DFT results

According to r2SCAN, tetragonal Co₂Pd₂Pt₆Si [P4/mmm, tetragonal] has a largest site-resolved magnetic moment of 2.28 μ_B, a net magnetization of 0.45 T, a spin polarization ratio at the Fermi energy (absolute value) of 38 % and a magnetic energy difference ΔE = E_other − E_FM (lowest-energy other order) of 5 meV per magnetic atom. At the r²SCAN+U level, monoclinic Ni₂Co₂O₅ [C2/m, monoclinic] shows a largest site-resolved magnetic moment of 2.86 μ_B and a net magnetization of 0.00 T. According to r2SCAN, orthorhombic K₂NiP₂ [Cmcm, orthorhombic] has a largest site-resolved magnetic moment of 0.19 μ_B, a net magnetization of 0.06 T, a spin polarization ratio at the Fermi energy (absolute value) of 51 % and a magnetic energy difference ΔE = E_other − E_FM (lowest-energy other order) of 11.5 meV per magnetic atom. At the r²SCAN+U level, FeSnF5 [I4] shows a largest site-resolved magnetic moment of 3.99 μ_B, a net magnetization of 0.00 T and a magnetic energy difference ΔE = E_other − E_FM (lowest-energy other order) of -31 meV per magnetic atom. At the r²SCAN+rVV10 level, orthorhombic Li₂CoBr₂Cl₂ [Imma, orthorhombic] shows a largest site-resolved magnetic moment of 2.58 μ_B, a net magnetization of 0.00 T and a magnetic energy difference ΔE = E_other − E_FM (lowest-energy other order) of -4 meV per magnetic atom. At the r2SCAN level, rhombohedral Y₃Co₇Ni₂ [R3m, rhombohedral] (remark: the magnetic order is undecided) shows a largest site-resolved magnetic moment of 1.76 μ_B, a net magnetization of 0.00 T, a spin polarization ratio at the Fermi energy (absolute value) of 0.0 % and a magnetic energy difference ΔE = E_other − E_FM (lowest-energy other order) of -3.6 meV per magnetic atom. According to r2SCAN, Ba2Sr2Fe4O11 [P4/mmm] has a largest site-resolved magnetic moment of 3.53 μ_B, a net magnetization of 0.00 T, a spin polarization ratio at the Fermi energy (absolute value) of 0.0 % and a magnetic energy difference ΔE = E_other − E_FM (lowest-energy other order) of -76.3 meV per magnetic atom. At the r2SCAN level, triclinic Fe(OH)₂F [P1, triclinic] shows a largest site-resolved magnetic moment of 3.89 μ_B, a net magnetization of 0.00 T and a magnetic energy difference ΔE = E_other − E_FM (lowest-energy other order) of -227 meV per magnetic atom. At the r2SCAN level, cubic EuYB₂O₆ [Fm3̄m, cubic] shows a largest site-resolved magnetic moment of 6.03 μ_B, a net magnetization of 0.83 T, a spin polarization ratio at the Fermi energy (absolute value) of 100 % and a magnetic energy difference ΔE = E_other − E_FM (lowest-energy other order) of 19 meV per magnetic atom. According to r2SCAN, orthorhombic RbMnFeS₃ [Ama2, orthorhombic] has a largest site-resolved magnetic moment of 3.65 μ_B, a net magnetization of 0.00 T and a magnetic energy difference ΔE = E_other − E_FM (lowest-energy other order) of -414 meV per magnetic atom. At the r²SCAN+U level, cubic Co₂SiO₄ (cobalt orthosilicate) [Fd3̄m, cubic] shows a largest site-resolved magnetic moment of 2.62 μ_B, a net magnetization of 1.03 T and a magnetic energy difference ΔE = E_other − E_FM (lowest-energy other order) of 0.0 meV per magnetic atom. In experiments on Co2SiO4 (Pnma), the ordered moment is 3.35 μB (single crystal, for Co, Co2 site (4c), neutron diffraction). According to r2SCAN, KCoS2 [C2/c] has a largest site-resolved magnetic moment of 2.38 μ_B, a net magnetization of 0.12 T and a magnetic energy difference ΔE = E_other − E_FM (lowest-energy other order) of -107 meV per magnetic atom. According to r²SCAN+U, hexagonal LiMnF₃ [P6₃22, hexagonal] has a largest site-resolved magnetic moment of 4.29 μ_B, a net magnetization of 0.00 T and a magnetic energy difference ΔE = E_other − E_FM (lowest-energy other order) of -13 meV per magnetic atom. According to r²SCAN+rVV10, orthorhombic GdReO₄Br₂ [Cmcm, orthorhombic] (remark: the magnetic order is undecided) has a largest site-resolved magnetic moment of 6.87 μ_B, a net magnetization of 0.00 T and a magnetic energy difference ΔE = E_other − E_FM (lowest-energy other order) of 0.0 meV per magnetic atom. At the r²SCAN+rVV10 level, TlCuMn2Te3 [Cmme] shows a largest site-resolved magnetic moment of 4.15 μ_B, a net magnetization of 0.00 T and a magnetic energy difference ΔE = E_other − E_FM (lowest-energy other order) of -173 meV per magnetic atom. According to r2SCAN, tetragonal Mn₄Co₂Ga₂C [I4/mmm, tetragonal] has a largest site-resolved magnetic moment of 2.95 μ_B, a net magnetization of 1.59 T, a spin polarization ratio at the Fermi energy (absolute value) of 4 % and a magnetic energy difference ΔE = E_other − E_FM (lowest-energy other order) of 16 meV per magnetic atom. According to PBE, RbMnCl4 [R-3] has a largest site-resolved magnetic moment of 3.45 μ_B, a net magnetization of 0.26 T and a magnetic energy difference ΔE = E_other − E_FM (lowest-energy other order) of 19 meV per magnetic atom. At the r²SCAN+rVV10 level, double perovskite Ca2MnReO6 [P21/c] shows a largest site-resolved magnetic moment of 3.81 μ_B, a net magnetization of 0.00 T and a magnetic energy difference ΔE = E_other − E_FM (lowest-energy other order) of -26 meV per magnetic atom. As measured, it has an ordered moment of 4.35 μB (for Mn, at 2 K, by neutron diffraction, on a powder). At the PBE level, CrMnSb2 [Pmma] shows a largest site-resolved magnetic moment of 3.18 μ_B, a net magnetization of 0.48 T, a spin polarization ratio at the Fermi energy (absolute value) of 11 % and a magnetic energy difference ΔE = E_other − E_FM (lowest-energy other order) of -7 meV per magnetic atom. According to r2SCAN, TaFeGe [Pnma] has a largest site-resolved magnetic moment of 2.51 μ_B, a net magnetization of 0.00 T, a spin polarization ratio at the Fermi energy (absolute value) of 0.0 % and a magnetic energy difference ΔE = E_other − E_FM (lowest-energy other order) of -43 meV per magnetic atom. At the r2SCAN level, cubic FeH₃ (iron trihydride) [Pm3̄m, cubic] shows a largest site-resolved magnetic moment of 2.05 μ_B, a net magnetization of 0.00 T, a spin polarization ratio at the Fermi energy (absolute value) of 0.0 % and a magnetic energy difference ΔE = E_other − E_FM (lowest-energy other order) of -145 meV per magnetic atom. According to r2SCAN, MnCr2S4 [C2/m] has a largest site-resolved magnetic moment of 4.23 μ_B, a net magnetization of 0.00 T and a magnetic energy difference ΔE = E_other − E_FM (lowest-energy other order) of -2 meV per magnetic atom. In experiments on MnCr2S4 (Fd-3m), the ordered moment is 4.7 μB (powder, for Mn, 4.2 K, neutron diffraction) and the saturation moment per atom is 0.1757 μB (single crystal, 1.8 K, SQUID magnetometry). According to r²SCAN+rVV10, Cs2VF6 [P-3m1] (remark: the magnetic order is undecided) has a largest site-resolved magnetic moment of 0.77 μ_B, a net magnetization of 0.07 T and a magnetic energy difference ΔE = E_other − E_FM (lowest-energy other order) of 0.0 meV per magnetic atom. At the r2SCAN level, cubic perovskite RbCrF₃ shows a largest site-resolved magnetic moment of 3.28 μ_B, a net magnetization of 0.64 T, a spin polarization ratio at the Fermi energy (absolute value) of 100 % and a magnetic energy difference ΔE = E_other − E_FM (lowest-energy other order) of 70 meV per magnetic atom. According to r²SCAN+U, monoclinic Ca₂MnVO₆ [P2₁/c, monoclinic] has a largest site-resolved magnetic moment of 3.23 μ_B, a net magnetization of 0.43 T, a spin polarization ratio at the Fermi energy (absolute value) of 100 % and a magnetic energy difference ΔE = E_other − E_FM (lowest-energy other order) of 8 meV per magnetic atom. At the r²SCAN+U level, orthorhombic NaCdCrF₅ [Pmmm, orthorhombic] shows a largest site-resolved magnetic moment of 2.92 μ_B, a net magnetization of 0.00 T and a magnetic energy difference ΔE = E_other − E_FM (lowest-energy other order) of -29 meV per magnetic atom. At the r²SCAN+U level, CsFe2O4 [P-62c] shows a largest site-resolved magnetic moment of 3.41 μ_B, a net magnetization of 0.00 T and a magnetic energy difference ΔE = E_other − E_FM (lowest-energy other order) of -172 meV per magnetic atom. According to r2SCAN, orthorhombic CrNiRh [Imma, orthorhombic] has a largest site-resolved magnetic moment of 2.77 μ_B, a net magnetization of 0.00 T, a spin polarization ratio at the Fermi energy (absolute value) of 0.0 % and a magnetic energy difference ΔE = E_other − E_FM (lowest-energy other order) of -193 meV per magnetic atom. According to r²SCAN+U, rhombohedral Na₇Fe₆O₁₃ [R3̄, rhombohedral] (remark: the magnetic order is undecided) has a largest site-resolved magnetic moment of 3.89 μ_B, a net magnetization of 0.04 T and a magnetic energy difference ΔE = E_other − E_FM (lowest-energy other order) of -32 meV per magnetic atom. According to r2SCAN, Ca3CrN3 [Cmcm] has a largest site-resolved magnetic moment of 0.71 μ_B, a net magnetization of 0.00 T and a magnetic energy difference ΔE = E_other − E_FM (lowest-energy other order) of -23 meV per magnetic atom. At the PBE level, orthorhombic Ce₃Ga₁₁ [Immm, orthorhombic] shows a largest site-resolved magnetic moment of 0.85 μ_B, a net magnetization of 0.11 T, a spin polarization ratio at the Fermi energy (absolute value) of 71 % and a magnetic energy difference ΔE = E_other − E_FM (lowest-energy other order) of 0.0 meV per magnetic atom. At the r²SCAN+U level, monoclinic NaFeO₂ (sodium ferrite) [P2₁/c, monoclinic] shows a largest site-resolved magnetic moment of 3.69 μ_B, a net magnetization of 0.00 T and a magnetic energy difference ΔE = E_other − E_FM (lowest-energy other order) of -284 meV per magnetic atom. In the lab, NaFeO2 (R-3m) shows a saturation moment per atom of 1.25 μB (in a saturating field, pulsed-field magnetization to 25 T). In the lab, NaFeO2 (β, Pna21) shows an ordered moment of 4.2 μB (for Fe, 290 K).